Simulation summary

PET-MAD-S 1.6 (machine-learned potential) run on In2Ga3P4Sb [R3m], +0.8% biaxial strain in the (0001) plane (remark: without LO-TO splitting) finished: highest optical phonon frequency at Γ = 370 cm-1
B1WC run on ZnLiRbO2 [#156] finished: theoretical energy band gap = 3.11 eV
DFT (r2SCAN) run on Ga4AsSb3 [#160] finished: a-axis length = 4.261 angstrom, cell parameter along the c axis = 41.71 angstrom, D_calc = 5.463 g/cm^3, mean nearest-neighbour (NN) spacing = 2.577 angstrom
r2SCAN-L run on V3Al [P4/mmm], -0.8% biaxial strain in the (100) plane finished: volume = 13.7 Å3/atom
DFT (r2SCAN) run on VTi3 [#63] finished: volume = 16.2 Å3/atom
HSEsol run on ReCaF6 [#148], +1% biaxial strain in the (11-20) plane finished: largest atomic spin magnetic moment = 1.775 μB
DFT (r2SCAN) run on LaLuC2 [#166] (remark: doubtful) finished: cell parameter along the c axis = 17.89 angstrom
DFT (PBEsol) run on MoTi2C2Si [#186] finished: lowest zone-center optical phonon frequency (negative if imaginary) = 87.18 cm-1, phonon resistivity ρph perpendicular to c at room temperature = 24.60 micro-ohm cm, phonon resistivity ρph parallel to c at room temperature = 41.67 micro-ohm cm, λ = 0.441, electron MFP at room temperature = 7.411 nm
rVV10 run on RuC4O4 [#72] finished: lowest zone-center optical phonon frequency (negative if imaginary) = 43.85 cm-1
PET-MAD-S 1.6+D3(BJ) (machine-learned potential) run on In6P4SbAs [#8] finished: E_f = -0.31 eV atom⁻¹
hybrid DFT (HSE06) run on In2AuPd [#123], at 5 GPa finished: lowest zone-center optical phonon frequency (negative if imaginary) = 64.17 cm-1
evGW0@r2SCAN run on orthorhombic VInO4, +1.5% shear strain between [010] and [001] finished: theoretical energy band gap = 5.97 eV
r2SCAN+SOC run on PdRh3Y4 [#123] finished: electronic DOS in a window of about ±0.2 eV centered on the Fermi energy = 0.517 states/eV per atom
PET-OMat-S (machine-learned potential) run on Pb4SrBaTe6 [#12] finished: G_VRH = 16.43 GPa, E_VRH = 42.55 GPa, highest phonon frequency at q = 0 for the cell used in the calculation = 134.5 cm-1, mixing energy relative to SrPb2Te3 and BaPb2Te3 in the Immm structure = -0.389 meV per atom, Poisson's ratio νH in the Hill approximation = 0.294, polycrystalline P-wave velocity = 2.896 km/s
PET-MAD-S 1.6 (machine-learned potential) run on Sn2Pb3Si3 [Cmm2], +0.5% biaxial strain in the (001) plane (remark: without LO-TO splitting) finished: highest optical phonon frequency at Γ = 392 cm-1
HSE06+D3(BJ) run on Sr2IrNi [R3m] finished: theoretical energy band gap = 0.00 eV
DFT (r2SCAN) run on SnCoMn2 [#216], +2.4% uniaxial strain along [111] finished: lowest zone-center optical phonon frequency (negative if imaginary) = 122.3 cm-1
hybrid DFT (HSE06) run on SnMgPb2Te4 [#160], -2% biaxial strain in the (11-20) plane finished: theoretical smallest valence-to-conduction band gap at the same k-point = 0.825 eV, total energy per atom referenced to zero strain = 6.628 meV per atom, average in-plane normal stress (+ tensile, − compressive) = -1.730 GPa
QSGW run on TaGaO4 [#65], +3% uniaxial strain along [100], other dimensions held finished: theoretical energy band gap = 4.56 eV [measured: unstrained TaGaO4 (P2/c): band gap 4.61 eV (powder, diffuse reflectance)]
DFT (PBEsol) run on Cd5MgS2Te4 [#156] (remark: without LO-TO splitting) finished: highest optical phonon frequency at Γ = 358 cm-1
DFT-LDA run on SrO4 [#10] finished: theoretical energy band gap = 0.00 eV
SevenNet-l3i5+D3(BJ) (machine-learned potential) run on SbBr3 [#2], at 2 GPa finished: lowest zone-center optical phonon frequency (negative if imaginary) = 27.26 cm-1
DFT (r2SCAN) run on Ga3GdO6 [#12] finished: electron effective mass m* = 0.32 m_0
DFT (PBEsol) run on Sr4Y3Sc5O16 [Pm] finished: E_f = -3.42 eV atom⁻¹